Simulation summary

| compound | symmetry | case | observed | theory | remark | result |
|---|---|---|---|---|---|---|
| ordered Hf₀.₇₅Ti₀.₂₅N | P4/mmm, tetragonal | C_N defect (next to 2 Hf and 4 Ti), 1 in every 16 substituted | - | LDA | - | near-Fermi-level density of states (DOS, window half-width ≈ 0.4 eV) 0.328 states/eV per atom |
| ordered Mg₀.₂Cd₀.₄Hg₀.₄Te | Cm, monoclinic | Au_Hg defect (site 1 of 2), 1 in every 6 substituted | - | MS-PBEl | doubtful: it includes the strain energy of another functional's geometry | energy of substitution 0.8 eV |
| Pd4Ag5 | I4/mmm | - | - | MACE-MPA-0 (machine-learned potential) | - | E_form 0.0 eV per atom |
| (101) Mg₅Zn₄Al₄ surface | I4/m, tetragonal | d_slab = 7.6 Å | - | PET-OMAD-S (machine-learned potential) | - | surface energy γ 0.9 J/m^2 |
| CaMgF₄ | C2/c, monoclinic | neutral Cuᵢ defect, 24-atom cell, μi = μi(pure element) | - | r²SCAN | - | energy of formation 5.2 eV |
| (112̄0) Ti₂VC surface | P6₃/mmc, hexagonal | d_slab = 7.3 Å | - | PET-OMat-S (machine-learned potential) | - | surface energy γ 2.0 J/m^2 |
| AsSBr | P2₁/m, monoclinic | ultrathin sheet, 2L | - | rVV10 | - | electron affinity χ 5.1 eV |
| stannous sulfide | I4/m, tetragonal | - | SnS (Pnma): volume 24.19 Å³/atom (diffraction) | HSE | - | atomic volume 31 A^3/atom |
| LaHfSbO₆ | P312, trigonal | - | - | TM | doubtful: it includes the strain energy of another functional's geometry | E_form -2.9 eV per atom |
| Nb₈V₂Mo | - | slab cut parallel to the (100) plane, about 8 Å thick, orientation given in the ordered crystal's axes, with titanium in place of the outermost vanadium | - | r²SCAN | - | near-Fermi-level density of states (DOS, window half-width ≈ 0.2 eV) 1.195 states/eV per atom |
| wurtzite magnesium telluride | - | Nb_Mg defect, 1 in every 24 substituted | - | WC | - | M_tot per cell 3 Bohr magnetons; maximum local spin moment 2.341 Bohr magnetons |
| Ti₂Te | I4/mmm, tetragonal | neutral v_Te defect, 27-site supercell, μ_Ti at the Ti-rich limit | - | r²SCAN+SOC | doubtful: it includes the strain energy of another functional's geometry | energy of formation 2.4 eV |
| CaLaPd₅P₂ | P4/mmm, tetragonal | Sr_La defect, 1 in every 4 substituted | - | r²SCAN-L | doubtful: it includes the strain energy of another functional's geometry | energy of substitution 0.8 eV |
| (010) La₆Ru₂Zn surface | C2/m, monoclinic | d_slab = 10.5 Å | - | GGA-PBEsol | - | near-Fermi-level density of states (DOS, window half-width ≈ 0.2 eV) 1.012 states/eV per atom |
| La2SbTe3 | P4/nmm | neutral Te vacancy (site 3 of 3), 24-atom cell | - | HISS | doubtful | near-Fermi-level density of states (DOS, window half-width ≈ 0.4 eV) 0.204 states/eV per atom |
| NbWIr₆ | P6̄m2, hexagonal | Ti_W defect, 1 in every 6 substituted | - | r²SCAN | - | length of lattice vector a 5.528 Å; c-axis lattice parameter 4.418 Å; mean dopant–neighbour distance over the 12 closest atoms 2.757 Å; volumetric strain based on volume per atom -0.063 % |
| ordered Ba₁.₅Sr₁.₅Sn₀.₅Ge₀.₅O | R3̄m, rhombohedral | - | - | r²SCAN | - | calculated density 5.109 g/cm³; average nearest-neighbour interatomic distance 2.836 Å; length of lattice vector a 7.449 Å; c-axis lattice parameter 18.23 Å; mean nearest-neighbour (NN) distance of tin for a coordination number of 12 3.723 Å; mean nearest-neighbour (NN) distance of germanium for a coordination number of 12 3.723 Å |
| (110) ordered CdSe₀.₅Te₀.₅ surface | Pmn2₁, orthorhombic | d_slab = 8.0 Å | - | r²SCAN | - | average nearest-neighbour interatomic distance 2.609 Å; film thickness (nucleus to nucleus) 8.111 Å; minimum interatomic distance 2.474 Å |
| In₉Sn₂Bi | P4/mmm, tetragonal | neutral Sn_In defect (site 1 of 4), 24-atom cell, μi = μi(pure element) | - | r²SCAN | - | energy of formation 0.2 eV |
| CaAg4P2 | P42/mnm | (001) surface, 4.1 Å film | - | r²SCAN | - | average nearest-neighbour interatomic distance 2.516 Å; film thickness (nucleus to nucleus) 2.146 Å; minimum interatomic distance 2.450 Å |
| CsCl-type RuSi | Pm-3m | Re substituting for Si, 1 in 16 | - | r²SCAN+D3(BJ)-ATM | - | near-Fermi-level density of states (DOS, window half-width ≈ 0.4 eV) 0.198 states/eV per atom; spin polarization around the Fermi energy 10.09 %; M_tot per cell 2.292 Bohr magnetons; maximum local spin moment 1.500 Bohr magnetons |
| (010) Pd₁₃Sn₂ surface | P1̄, triclinic | d_slab = 11.9 Å | - | HSEsol | doubtful: it includes the strain energy of another functional's geometry | surface energy γ 1.8 J/m^2 |
| ordered YSc₀.₇₅In₀.₂₅N₂ | P2/m, monoclinic | neutral v_Sc defect (site 1 of 2), 32-atom cell, μi = μi(pure element) | - | GGA-PBEsol | doubtful | energy of formation 9.9 eV |
| (100) ZrMnGe₂ surface | P4/nmm, tetragonal | d_slab = 11.2 Å | - | r²SCAN | doubtful | net magnetization 0.8 μ_B/atom |
| Sr₂Ag₃GaAl₄ | P4̄m2, tetragonal | Zr_Sr defect, doped with 12.5% zirconium | - | HSE | - | near-Fermi-level density of states (DOS, window half-width ≈ 0.4 eV) 0.358 states/eV per atom |
| RbKTl2Cl4 | P2/m | neutral K-on-Rb antisite, 32-atom cell, from the pure elements | - | vdW-DF3-opt2 | doubtful: it includes the strain energy of another functional's geometry | energy of formation 0.0 eV |
| FrKCl2 | R-3m | neutral Li interstitial, 28-atom cell | - | HISS | - | calculated widest band gap in the vicinity of the Fermi level 5.705 eV; maximum local spin moment 0.038 Bohr magnetons |
| Ta₆Nb | - | slab cut parallel to the (100) plane, approx. thickness: 10 Å, orientation: {210} (parent cubic basis) | - | GGA-PBEsol | - | near-Fermi-level density of states (DOS, window half-width ≈ 0.2 eV) 1.274 states/eV per atom |
| C15 TiCo₂ | Fd3̄m, cubic | Cu_Ti defect, 1 in every 8 substituted | - | BEEF-vdW | - | near-Fermi-level density of states (DOS, window half-width ≈ 0.4 eV) 1.480 states/eV per atom |
| Hf3Zr3NiSb2 | P31m | neutral H interstitial, 27-atom cell, from the pure elements | - | r²SCAN+SOC | doubtful: it includes the strain energy of another functional's geometry | energy of formation -0.6 eV |
| LiLa2FeO6 | R-3 | Ag substituting for Fe, 1 in 4 | - | r²SCAN+rVV10 | not the ground state | M_tot per cell 9 Bohr magnetons; maximum local spin moment 2.454 Bohr magnetons |
| Bi₅Sb₇ | - | slab cut parallel to the (010) plane, ~13 Å thick ({11-20} of the parent hexagonal lattice), outermost Sb replaced by Sn | - | HSE | doubtful: this k-mesh is coarse for a metal | work function Φ 4.3 eV |